Within HSE06, LuAG (space group Ia-3d) is found to have an atomic volume of 11 Å^3/atom.
Cs3Cu2VWTe8 (space group P-1) (without spin polarization) was studied in r2SCAN+rVV10, where its atomic volume equals 35 Å^3/atom.
BaNd2Sc2O7 (space group P4_2/mnm) was studied in r2SCAN, where its atomic volume equals 14 Å^3/atom.
Within r2SCAN+rVV10, K4Zr3Se6 (space group R-3m) is found to have an atomic volume of 27 Å^3/atom.
RaBa23Bi15O60(NO4) (space group R3m) was studied in r2SCAN, where its atomic volume equals 18 Å^3/atom.
Within r2SCAN, SnGe2O6 (space group C2/c) is found to have an atomic volume of 13 Å^3/atom.
Fe3CoN (space group Pm-3m) was studied in r2SCAN, where its atomic volume equals 11 Å^3/atom.
Ag5ScIn4Se10 (space group I-42d) was studied in r2SCAN+rVV10, where its atomic volume equals 28 Å^3/atom.
PtGaSe3 (space group P-3m1) was studied in rev-vdW-DF2, where its atomic volume equals 23 Å^3/atom.
Within r2SCAN+rVV10, vanadium dioxyfluoride (space group C2/m) is found to have an atomic volume of 15 Å^3/atom.
CaHfTeO6 (space group P312) was studied in r2SCAN+rVV10, where its atomic volume equals 13 Å^3/atom.
Ca3HfSnO7 (space group Pmc21) was studied in r2SCAN, where its atomic volume equals 13 Å^3/atom.
Ni2CoGa (space group I4/mmm) was studied in r2SCAN, where its atomic volume equals 11 Å^3/atom.
Ca3Ga3Ge2SbO14 (space group P321) was studied in r2SCAN, where its atomic volume equals 13 Å^3/atom.
PrYSiO4Te (space group Pbcm) was studied in r2SCAN, where its atomic volume equals 16 Å^3/atom.
Within r2SCAN, PbGe24Si11O72 (space group P2) is found to have an atomic volume of 15 Å^3/atom.
K2Li13CuSi4O16 (space group C2/m) was studied in r2SCAN, where its atomic volume equals 10 Å^3/atom.
Within r2SCAN, MnSiTe3 (space group R-3) is found to have an atomic volume of 30 Å^3/atom.
Within r2SCAN, double perovskite LiLa2NbO6 is found to have an atomic volume of 13 Å^3/atom.
Within r2SCAN, V6CrIr (space group I4/mmm) is found to have an atomic volume of 13 Å^3/atom.
GaTaNb4O12 (space group Cmmm) was studied in r2SCAN, where its atomic volume equals 12 Å^3/atom.
Within HSE06, NaLiMgSiTe4 (space group P2_1/m) is found to have an atomic volume of 33 Å^3/atom.
Zn4BeO5 (space group Cmc2_1) was studied in HSE06, where its atomic volume equals 11 Å^3/atom.
Within r2SCAN, TiAl12 (space group P6_3/m) is found to have an atomic volume of 16 Å^3/atom.
Within r2SCAN, Zr2IrPd2Cd2 (space group I4/mmm) is found to have an atomic volume of 18 Å^3/atom.
When Fe3Ga (Pm-3m) is measured, the volume is 12.45 Å³/atom (diffraction). Within r2SCAN, L12 Fe3Ga (space group Pm-3m) is found to have an atomic volume of 12 Å^3/atom.
CdIn10SnTe12Se6 (space group P1) was studied in r2SCAN+rVV10, where its atomic volume equals 33 Å^3/atom.
MgPdTeO6 (space group P312) was studied in HSE06, where its atomic volume equals 11 Å^3/atom.
Within r2SCAN+U, TiWO5 (space group Cmcm) is found to have an atomic volume of 17 Å^3/atom.
CoNi2Si6 (space group Immm) was studied in r2SCAN, where its atomic volume equals 13 Å^3/atom.
LaAl3SiC4 (space group C2/m) was studied in revTPSS, where its atomic volume equals 12 Å^3/atom.
Within r2SCAN+rVV10, SrAg2SiSe4 (space group I222) is found to have an atomic volume of 25 Å^3/atom.